{"formula": "Mg3Au3Ge", "sg": "R-3m, #166", "xc": "r2SCAN", "density [g/cm³]": 9.040, "mean distance to the nearest neighbour [Å]": 2.786, "lattice constant a [Å]": 9.074, "lattice constant c [Å]": 5.691, "mean distance from the Au site to its 12 nearest neighbours [Å]": 2.945}
{"formula": "Li2CdSnSe4", "sg": "I-42m, #121", "xc": "mBJ", "computed band gap [eV]": 2.21, "experiment": "Li2CdSnSe4 (Pna21): band gap 2.2 eV (powder, diffuse reflectance)"}